GGA-PBEsol gives chromium(III) telluride (R-3, #148) (-0.5% (11-20) biaxial strain) a magnetic moment of 1.21 Bohr magnetons per atom. In experiments on unstrained Cr2Te3 (P-31c), the net moment is 0.8 μB/atom (from magnetisation measurements).
GGA-PBE gives Sc2InAl3N6 (Amm2) (-2% biaxial strain in the (001) plane) a strain energy of 9.677 meV atom⁻¹ and an average in-plane stress (tensile positive) of -7.277 GPa.
GGA-PBE predicts that AuAlTe2 (P3m1, #156) has a density of states within about 0.2 eV of the Fermi energy of 0.264 states/eV per atom and a mean magnitude of the group velocity on the Fermi surface of 3.152 10⁵ m/s.
r²SCAN predicts that Ba2MnTl2O6 (I4/mmm) has a magnetic moment of 0.00 Bohr magnetons per atom.